{"compound": "A15 Ta3Au", "space_group": "Pm-3n", "system": "+1% biaxial strain in the (001) plane, other dimensions held", "method": "TM", "density of states within about 0.2 eV of the Fermi level [states/eV per atom]": 1.479, "energy relative to the unstrained cell [meV/atom]": 5.459, "mean in-plane stress, positive in tension [GPa]": 5.093}
{"compound": "Au3Sr", "space_group": "R-3m, No. 166", "method": "LDA", "remark": "doubtful: it includes the strain energy of another functional's geometry", "formation energy [eV per atom]": -0.47}
{"compound": "ramsdellite-type TiO2", "system": "+1.2% (100) biaxial strain", "method": "HSE06", "computed band gap [eV]": 4.09, "experiment": "unstrained TiO2 (phase not stated): band gap = 3.0 eV (298 K)"}
{"compound": "Sr2Ra4Se3S3", "space_group": "C2, No. 5", "method": "PBEsol", "density [g/cm³]": 5.790, "mean distance to the nearest neighbour [Å]": 3.150, "lattice constant a [Å]": 7.923, "lattice constant b [Å]": 13.74, "lattice constant c [Å]": 7.917, "β of the conventional cell [°]": 110.0}
{"compound": "NiCaBa", "space_group": "P21/m, No. 11", "system": "uniaxial [100] strain of -1%", "method": "SevenNet-0 (machine-learned potential)", "remark": "doubtful: it relaxed to a cell whose proportions differ from the given one's by over 8%", "energy relative to the unstrained cell [meV/atom]": 0.177, "uniaxial stress, positive in tension [GPa]": -0.165}
{"compound": "Ga4N3P", "space_group": "P3m1, No. 156", "method": "PBEsol", "remark": "without LO-TO splitting", "highest zone-center phonon [cm⁻¹]": 644}
{"compound": "AlCuAu2", "space_group": "Cmmm, No. 65", "method": "r2SCAN+SOC", "density of states within about 0.2 eV of the Fermi level [states/eV per atom]": 0.263, "mean Fermi velocity [10⁵ m/s]": 11.20}
{"compound": "Li4IClBr2", "space_group": "I-4, No. 82", "method": "HSE06", "volume [Å³ per atom]": 25.6}
{"compound": "Ge8SnSi", "space_group": "Cm, No. 8", "method": "r2SCAN", "density [g/cm³]": 5.119, "mean distance to the nearest neighbour [Å]": 2.457, "lattice constant a [Å]": 21.09, "lattice constant b [Å]": 4.055, "lattice constant c [Å]": 5.736, "β of the conventional cell [°]": 105.8}
{"compound": "Ge3Si2C", "space_group": "I-4m2, No. 119", "system": "under an applied pressure of 10 GPa", "method": "BEEF-vdW", "volume [Å³ per atom]": 17.0}
{"compound": "Al7P2As3Sb2", "space_group": "R3m, No. 160", "method": "BLYP", "hole mass (harmonic mean over directions) [m_e]": 0.290}
{"compound": "Al4P3As", "space_group": "Amm2, No. 38", "system": "-4.5% biaxial strain parallel to (010), zero out-of-plane strain", "method": "SCAN0", "computed band gap [eV]": 2.43}
{"compound": "InScN2", "space_group": "Pmmn, No. 59", "system": "under an applied pressure of 6 GPa", "method": "r2SCAN", "lowest optical phonon at the zone centre (negative if imaginary) [cm⁻¹]": 124.0, "mean lattice thermal conductivity at 300 K [W/(m K)]": 16.97, "mean lattice thermal conductivity at 300 K with a single isotope of each element [W/(m K)]": 16.98}
{"compound": "Mg3BeSeS3", "space_group": "Cm, No. 8", "method": "r2SCAN+D3(BJ)", "mean electronic relative permittivity": 4.187, "long-wavelength refractive index (mean over directions)": 2.046}
{"compound": "KLiSe6At2", "space_group": "R3", "method": "r2SCAN", "formation energy [eV per atom]": -0.33}
{"compound": "Ta2W2Cu", "space_group": "I4/mmm", "method": "PBEsol", "density of states within about 0.2 eV of the Fermi level [states/eV per atom]": 0.619, "shear modulus (Hill average) [GPa]": 86.41, "Young's modulus (Hill average) [GPa]": 232.0, "elastic constant C11 [GPa]": 349.4, "elastic constant C12 [GPa]": 212.7, "elastic constant C13 [GPa]": 196.1}
{"compound": "Ca3As2", "space_group": "P-3m1, No. 164", "method": "PBEsol", "density [g/cm³]": 3.317, "mean distance to the nearest neighbour [Å]": 2.936, "lattice constant a [Å]": 4.835, "lattice constant c [Å]": 6.677, "mean distance from the As site to its 8 nearest neighbours [Å]": 3.098, "experiment": "Ca3As2 (phase not stated): density = 3.031 g/cm³ (298 K)"}
{"compound": "YRuZn", "space_group": "P-6m2", "method": "BEEF-vdW", "remark": "without LO-TO splitting", "highest zone-center phonon [cm⁻¹]": 222}
{"compound": "Pb2Si3", "space_group": "R-3m, No. 166", "system": "constrained to the Sn2Si3 lattice", "method": "HSE06", "density of states within about 0.2 eV of the Fermi level [states/eV per atom]": 0.023}
{"compound": "ZnIr2V", "space_group": "P4/mmm, No. 123", "system": "+2% (001) biaxial strain", "method": "r2SCAN", "density of states within about 0.2 eV of the Fermi level [states/eV per atom]": 0.768, "mean Fermi velocity [10⁵ m/s]": 4.538, "mean in-plane stress, positive in tension [GPa]": 5.678}
{"compound": "Fe2NdSi2", "space_group": "I4/mmm, No. 139", "method": "PBEsol", "magnetic moment [μB per atom]": 0.54}
{"compound": "Ag5Sr", "space_group": "P6/mmm, No. 191", "method": "LDA", "volume [Å³ per atom]": 20.0, "experiment": "volume = 21.47 Å³/atom (diffraction)"}
{"compound": "Al3InAsSb3", "space_group": "Cm, No. 8", "system": "+2% (001) biaxial strain", "method": "M06", "computed smallest direct gap [eV]": 1.272}
{"compound": "Hf2FePd9", "space_group": "P-3m1", "method": "r2SCAN", "remark": "not the ground state", "density [g/cm³]": 12.35, "mean distance to the nearest neighbour [Å]": 2.772, "lattice constant a [Å]": 5.584, "lattice constant c [Å]": 6.825, "mean distance from Fe to its 12 nearest neighbours [Å]": 2.779, "mean distance from Hf to its 12 nearest neighbours [Å]": 2.796}